Simulation summary

CdS in P3121 by DFT-PBEsol (remark: doubtful: the cell's symmetry or starting geometry may have kept it from a lower structure; without LO-TO splitting) -> maximum zone-center phonon frequency (no LO-TO splitting) 294 cm-1 [lab value: CdS (F-43m): highest zone-centre phonon = 246 cm⁻¹ (film, 4.1 nm, 100 K, in situ resonant Raman)]
SnRh2Cr in I4/mmm by DFT (LDA) -> electronic DOS in a window of about ±0.4 eV centered on the Fermi energy 0.691 states/eV per atom, maximum site-projected spin moment 2.625 μ_B
SrB2PtO6 in R-3, at 6 GPa by DFT (r2SCAN) -> a 4.827 Å, cell length c 16.39 Å, density 6.030 g/cc, mean NN distance 1.540 Å, minimum first-shell distance around Sr 2.453 Å, largest Sr–ligand distance in the first coordination shell 2.453 Å
Al5AsSb4 in R3m by AM05 -> effective mass of electrons 0.12 m0
CdCaSrAsSb in Cmc21, uniaxial strain ∥ [100]: +1% by MACE-MPA-0 (machine-learned potential) -> average volume per atom 30 A^3/atom
Nb2AlB6 in P6/mmm by PET-OMat-S (machine-learned potential) -> E_f -0.4 eV atom⁻¹
Al4NP2As in Pmm2, uniaxial strain ∥ [001]: -1% by DFT (r2SCAN) -> largest As–ligand distance in the first coordination shell 2.393 Å
VGeO4 in I-4, -3% uniaxial strain along [001], other dimensions held by hybrid DFT (HSE06) -> lowest optical phonon frequency at Γ (imaginary shown as negative) 133.9 cm-1
AgAuS2 in C2/m by rVV10 (remark: without LO-TO splitting) -> maximum zone-center phonon frequency (no LO-TO splitting) 302 cm-1
PbMgSeS in P1 by DFT (LDA) -> average volume per atom 24 A^3/atom
PdRu2Hf3 in P4/mmm by DFT (r2SCAN) (remark: without LO-TO splitting) -> maximum zone-center phonon frequency (no LO-TO splitting) 195 cm-1
NbWVC3 in Cm by DFT-PBEsol -> E_f -0.2 eV atom⁻¹
ZnRh2Ru in I-4m2 by HISS -> average volume per atom 13 A^3/atom
Hf2AgCu in P4mm by PET-MAD-S 1.6 (machine-learned potential) -> bulk modulus B_0 122 GPa
GaSiO3 in P-31m, [0001], [11-20] shear strain component = +0.75% by DFT (r2SCAN) (remark: without LO-TO splitting) -> maximum zone-center phonon frequency (no LO-TO splitting) 828 cm-1
RbY2TlSe4 in P-6m2 by vdW-DF-C09 (remark: doubtful: it includes the strain energy of another functional's geometry) -> E_f -1.7 eV atom⁻¹
ordered In0.5Al0.5As0.5P0.5 in Pmmn by PET-OMAD-S (machine-learned potential) (remark: doubtful: the cells may differ in a second way, such as a distortion that only some of them made, so their differences needn't come from the stated change) -> E_f -0.2 eV atom⁻¹
MgSrS2O8 in R-3, (0001)-plane biaxial strain: +3% by vdW-DF3-opt1 -> total energy per atom referenced to zero strain 8.062 meV/atom, average in-plane stress (tensile positive) 3.734 GPa
perovskite MgKF3 in Pm-3m by PET-OMAD-S (machine-learned potential) -> bulk modulus B_0 72 GPa [lab value: bulk modulus = 75.6 GPa (perovskite, single crystal, 298 K, adiabatic, ultrasonic pulse)]
ordered In0.125Al0.875As0.625Sb0.375 in R3m by PBE0+SOC -> average volume per atom 26 A^3/atom
In3Al2N3P2 in Cm by r2SCAN+D3(BJ)-ATM -> average volume per atom 17 A^3/atom
BNbO4 in F-43m by hybrid DFT (HSE06) -> lowest optical phonon frequency at Γ (imaginary shown as negative) 45.00 cm-1
CuHg2AlS4 in I-42m by PET-OMat-S+D3(BJ) (machine-learned potential) -> bulk modulus B_0 70 GPa
WRu2In in P4/mmm by hybrid DFT (HSE06) -> electronic DOS in a window of about ±0.2 eV centered on the Fermi energy 0.712 states/eV per atom, Fermi velocity averaged over the Fermi surface 4.648 10⁵ m/s, Voigt–Reuss–Hill shear modulus 80.85 GPa, modulus of elasticity (Hill average) 211.5 GPa, elastic constant C11 284.4 GPa, elastic constant C12 112.8 GPa
SnIn2Ag2Sb in P-4m2 by DFT-PBEsol -> electronic DOS in a window of about ±0.2 eV centered on the Fermi energy 0.379 states/eV per atom, Voigt–Reuss–Hill shear modulus 5.26 GPa, modulus of elasticity (Hill average) 15.36 GPa, elastic constant C11 73.06 GPa, elastic constant C12 68.24 GPa, elastic constant C13 53.86 GPa
ScPSe in I4/mmm by PET-OMat-S (machine-learned potential) -> lowest optical phonon frequency at Γ (imaginary shown as negative) -217.6 cm-1
SnWHf in I4/mmm by DFT-PBEsol -> electronic DOS in a window of about ±0.2 eV centered on the Fermi energy 0.528 states/eV per atom, elastic constant C11 138.4 GPa, elastic constant C12 149.8 GPa, elastic constant C13 106.2 GPa, elastic constant C33 300.2 GPa, elastic constant C44 23.62 GPa
NbBiBa2O6 in R-3, (0001)-plane biaxial strain: -1% by DFT-PBEsol -> lowest optical phonon frequency at Γ (imaginary shown as negative) -46.04 cm-1, mean high-frequency relative permittivity 6.040, static refractive index n(0) averaged over directions 2.458, signed birefringence (n_ε − n_ω) -0.015
ordered Cd0.5Hg0.5S in C2, (010)-plane biaxial strain: +1.2% by HSE12 -> computed smallest direct gap 2.002 eV
MgSb2O6 in C2/m by hybrid DFT (HSE06) (remark: without LO-TO splitting) -> maximum zone-center phonon frequency (no LO-TO splitting) 820 cm-1
Zn3SSeTe in Cm, [001], [010] shear strain component = +3.38% by DFT-PBEsol (remark: doubtful) -> ε(0) 11
ZrHfN2 in P-6m2, on the lattice of ZrMoN2 by DFT (LDA) -> computed bandgap energy 0.0 eV